DFT results

formula & symmetry & system & method & remark & result & experimental value \\
\hline
Sb$_2$SO$_6$ & Ccce, orthorhombic & - & DFT-PBEsol & - & median optical transition energy 5.932 eV & - \\
FeAg2 & Pnma & - & OFR2 & - & electronic density of states near the Fermi level (within about 0.4 eV) 0.552 states/eV per atom; spin polarisation of the electronic states near the Fermi level -50.97 %; maximum site-projected spin moment 2.759 μB & - \\
Hf$_2$ZrV$_3$N$_6$ & P$\bar{6}$2m, hexagonal & - & PET-OMat-S (machine-learned potential) & without LO-TO splitting & top zone-centre optical mode 645 cm⁻¹ & - \\
Zn$_7$S$_5$SeTe & R3m, rhombohedral & +1% [0001] uniaxial strain & DFT-r2SCAN & - & volume 21.3 Å3/atom & - \\
Sc$_2$AlSb & Cmcm, orthorhombic & - & DFT-PBEsol & - & formation enthalpy -0.64 eV per atom & - \\
wolframite-type magnesium wolframate & - & -1.5% [010] uniaxial strain & SCAN & - & electron band mass 2.55 m_e & - \\
GeSe & F-43m & at 2 GPa & rev-vdW-DF2 & - & electronic density of states near the Fermi level (within about 0.2 eV) 0.253 states/eV per atom; ⟨v$_F$⟩ 4.249 10⁵ m/s; ΔH relative to the NaCl-type structure 409.1 meV atom⁻¹ & - \\
Cd$_2$BO$_3$F & R$\bar{3}$c, rhombohedral & - & DFT-r2SCAN & - & formation enthalpy -1.92 eV per atom & - \\
MgCu$_2$SiS$_2$Se$_2$ & C2, monoclinic & - & DFT-r2SCAN & - & wavenumber of the lowest-lying optical phonon at the Brillouin zone centre (negative if imaginary) 73.32 cm⁻¹ & - \\
MgRhCo2C & P4/mmm & - & DFT (LDA) & doubtful: the smearing may have much effect on the result & electronic density of states near the Fermi level (within about 0.2 eV) 0.936 states/eV per atom; spin polarisation of the electronic states near the Fermi level -13.83 %; maximum site-projected spin moment 0.205 μB & - \\
Zr$_3$NbTi$_2$Ge$_4$ & Amm2, orthorhombic & - & WC & - & electronic density of states near the Fermi level (within about 0.2 eV) 0.860 states/eV per atom & - \\
chalcopyrite cadmium silicon diarsenide & I$\bar{4}$2d, tetragonal & (100) in-plane biaxial strain of -2.25%, no out-of-plane cell relaxation & DFT-HSE06 & - & calculated energy gap 1.67 eV & unstrained CdSiAs2 (I-42d): band gap = 1.55 eV \\
SrO3 & P-421m & - & DFT-PBEsol & - & compression modulus 80 GPa & - \\
CoB & Pnma & - & mBEEF & - & electronic density of states near the Fermi level (within about 0.2 eV) 0.176 states/eV per atom & - \\
Co$_3$NiS$_6$ & R$\bar{3}$, rhombohedral & - & PET-OMat-S (machine-learned potential) & - & elastic stiffness c44 38.82 GPa; ν (Hill average) 0.274; polycrystalline longitudinal sound velocity 5.365 km s⁻¹; transverse elastic wave velocity in the polycrystal 2.996 km s⁻¹; Debye temperature (elastic) 403.9 K & - \\
Be3MoN3 & Cmcm & - & DFT-r2SCAN & - & electronic density of states near the Fermi level (within about 0.4 eV) 0.259 states/eV per atom & - \\